Calculated properties

Cu2SrSe2 (#164) was studied in MACE-MPA-0+D3(BJ) (machine-learned potential), where its energy of formation equals -0.9 eV/atom. LaAg2O4 (#88) (+0.75% isotropic strain within the (001) plane) was studied in SG4, where its calculated band gap equals 0.0 eV. Within GFN1-xTB (tight binding), SiSn (#186) is found to have an elastic constant C44 of 18.78 GPa, a Poisson's ratio (Hill average) of 0.342, a Vickers hardness (empirical estimate) of 3.394 GPa, a longitudinal speed of sound in a polycrystal of 4.591 km/s, a transverse speed of sound in a polycrystal of 2.251 km/s and an elastic Debye temperature of 249.4 K. Ga5BP4Sb2 (#156) was studied in r²SCAN, where its density of states within about 0.4 eV of the Fermi level equals 0.114 states/eV per atom. When SrRuO3 (perovskite) is measured, the saturation moment per atom is 0.32 μB (approximate, ground state). cubic SrRuO3 was studied in WC, where its net moment equals 0.3 μB/atom. Within HISS, EuNi2Ga (P63/mmc) is found to have a volume of 19 Å³/atom. In the lab, NaC9H7O7 (P-1) shows a = 7.053, b = 7.124, c = 10.566 Å (single crystal, 296 K, single-crystal X-ray diffraction, on the paper's own axes). Within r²SCAN, NaC9H7O7 (#2) (-1.5% uniaxial strain parallel to [001]) (remark: doubtful: two programs disagree under PBEsol) is found to have a lattice constant b of 7.094 Å and a longest distance from O to its first shell of neighbours of 1.476 Å. TiMo3S2Te6 (#156) (at a pressure of 4.5 GPa) was studied in MVS, where its density of states within about 0.4 eV of the Fermi level equals 0.260 states/eV per atom. Experiment gives Ba2In2O5 (Ima2) a volume of 16.97 Å³/atom (diffraction). brownmillerite Ba2In2O5 was studied in r²SCAN, where its volume equals 17 Å³/atom. Within r²SCAN, TaRhCoZn (I-4m2) is found to have a calculated band gap of 0.0 eV. K2SI3Br3 (#42) was studied in LDA (remark: doubtful: the gap is so narrow that the bands may be inverted), where its hole mass (harmonic mean over directions) equals 0.636 m_e. Within r2SCAN+rVV10, SrPbZn2O2S2 (#156) (+2.4% uniaxial strain parallel to [11-20]) is found to have an onset of strong absorption (10 per μm) of 3.370 eV, a reflectance at 589 nm of 19.45 %, a refractive index at 589 nm of 2.578, an extinction coefficient at 589 nm of 0.000, a refractive index at 193 nm of 2.307 and an extinction coefficient at 193 nm of 1.355. Within GFN1-xTB (tight binding), Ge3Si2C (#156) (+3% [0001] uniaxial strain, lateral dimensions fixed) is found to have a calculated band gap of 0.0 eV. Within GGA-PBEsol, MgGeS3 (#62) is found to have a calculated band gap of 0.3 eV. LaLuNi4Ga2 (#187) was studied in HSE12s, where its volume equals 17 Å³/atom. Within TASK, B1 NaF ((001)-plane biaxial strain: +1.6%, cell clamped out of plane) is found to have a hole mass (harmonic mean over directions) of 3.781 m_e. Within r²SCAN, ScNiC2 (#38) is found to have an energy of formation of -0.5 eV/atom. C10H2F4O2Se (P-1) was studied in OFR2, where its calculated band gap equals 2.8 eV. Within GGA-PBEsol, Mg3Zn4Se7 (#160) is found to have a mean electron mass of 0.13 m_e. Cd8Ge (#139) was studied in HSE, where its density of states within about 0.2 eV of the Fermi level equals 0.254 states/eV per atom. Ba2Ir4In3Ga (#115) was studied in PET-OMat-S (machine-learned potential), where its energy of formation equals -0.2 eV/atom. Sc3Zr3VBi2 (#189) was studied in r2SCAN+SOC, where its density of states within about 0.2 eV of the Fermi level equals 0.882 states/eV per atom. When TaN (P-6m2) is measured, the volume is 10.78 Å³/atom (diffraction). Within LDA, WC-type TaN is found to have a volume of 10 Å³/atom. Cs3InF4 (#160) was studied in SevenNet-l3i5 (machine-learned potential), where its energy of formation equals -2.5 eV/atom.